Computed values

Compound; Symmetry; System; Theory; Result; experiment
As2SeS2; P21/c; -; DFT (r2SCAN); r2SCAN electronic dielectric constant 7.69; -
Cs₂BaW₂O₈; C2/c; temperature: 300; Boltzmann equation in PET-MAD, on a structure that the potential relaxed and DFT didn't; average phonon broadening relative to mode frequency at 300 K from the BTE with a machine-learning force field 11.93 %; -
Fe₄CoGa₂; R3̄m; -; DFT (r2SCAN); "ρ 8.26 g/cc; E_compound − E_competing phases 64 meV atom⁻¹; cohesive energy Ec 4.25 eV/atom; density of states at the Fermi level 0.61 per eV per atom"; -
MnCoGe; Pnma; -; DFT (r2SCAN); "magnetization 1.20 T; spin polarization ratio at the Fermi energy (absolute value) 85 %; energy advantage of parallel spin alignment over the best alternative arrangement 53.7 meV per magnetic atom"; saturation moment per atom = 1.287 μB (orthorhombic TiNiSi-type, literature measurement)